Calculated properties

[SevenNet-l3i5 (machine-learned potential)] ordered InGa0.5Al0.5O3 (R3, no. 146), under biaxial strain of -0.75% in the (11-20) plane: volume = 10.9 Å³ per atom
[SevenNet-l3i5 (machine-learned potential)] Sr3Zr2O7 (I4/mmm): volume = 15.5 Å³ per atom
[PBEsol] wurtzite InN (P63mc): volume = 15.5 Å³ per atom; vs observed: volume 15.39 Å³/atom (diffraction)
[PBEsol] Ti3Pt3Ge2Si (C222): volume = 17.2 Å³ per atom
[PET-OMat-S (machine-learned potential)] ordered InTe0.25Se0.5S0.25 (Fmm2, no. 42), under biaxial strain of -1.5% in the (001) plane: volume = 29.3 Å³ per atom
[PBEsol] lanthanum silver copper silicide (La2AgCuSi2) (P-6m2, no. 187), +0.8% strain applied along the [0001] axis: volume = 21.9 Å³ per atom
[rigid-ion Morse (force field)] Ti2ZrGeO8 (P2, no. 3), +1.5% strain applied along the [010] axis: volume = 11.9 Å³ per atom
[PET-OMAD-S (machine-learned potential)] TiRuNi2Si8 (Cmmm), at 8 GPa: volume = 13.4 Å³ per atom
[PBEsol] titanium platinum nickel silicide (TiPt2NiSi4) (Pm, no. 6), under biaxial strain of +1% in the (010) plane: volume = 14.4 Å³ per atom
[PBEsol] InGa5N6 (Cm), +0.5% biaxial strain in the (001) plane: volume = 12.1 Å³ per atom
[LDA] thiospinel Ti2CuS4, under biaxial strain of +2% in the (001) plane: volume = 17.0 Å³ per atom; vs observed: unstrained Ti2CuS4 (Fd-3m): volume 17.89 Å³/atom (293 K, diffraction)
[PBE] tetragonal tin monophosphide, under biaxial strain of -2% in the (001) plane: volume = 22.2 Å³ per atom
[PET-OMAD-S+D3(BJ) (machine-learned potential)] ordered Hf0.75Zr0.25O2 (Pmm2, no. 25), under biaxial strain of +0.75% in the (100) plane: volume = 10.8 Å³ per atom
[PET-OMAD-S (machine-learned potential)] intermetallic RhCuAl4 (I422, no. 97), +1.2% strain applied along the [001] axis: volume = 14.9 Å³ per atom
[LAK] Pb2Si (Imm2), +1.5% uniaxial strain along [100]: volume = 36.5 Å³ per atom
[PBEsol] BiNbBaNaO6 (F-43m, no. 216), under 12 GPa: volume = 13.5 Å³ per atom